Simulation summary

* B1 HgTe: PET-OMat-S (machine-learned potential) mean atomic volume 29.1 Å3/atom [experimental value: HgTe (F-43m): volume 33.50 Å³/atom (diffraction)]
* InGa<sub>2</sub>Al<sub>3</sub>As<sub>2</sub>P<sub>4</sub> (space group P1): GFN1-xTB (tight binding) mean atomic volume 22.5 Å3/atom
* In<sub>2</sub>AlAs<sub>2</sub>Sb (space group Imm2): PBEsol mean atomic volume 28.4 Å3/atom
* Ti<sub>4</sub>CoIr<sub>3</sub>Sb<sub>4</sub> (space group P-43m): PBEsol mean atomic volume 18.4 Å3/atom